Simulation summary

[r²SCAN] orthorhombic Na₂SrHgSb₂ (sodium strontium mercury antimonide) (Pmc2₁, #26): volume = 29.5 Å³/atom
[r²SCAN] rhombohedral intermetallic CsZnGa₆ (R-3m, #166): volume = 23.2 Å³/atom
[r²SCAN] NaCl-type InTe: volume = 30.2 Å³/atom; vs measured: volume 29.22 Å³/atom (diffraction)
[r²SCAN] La3Sc (Pm-3m): volume = 33.8 Å³/atom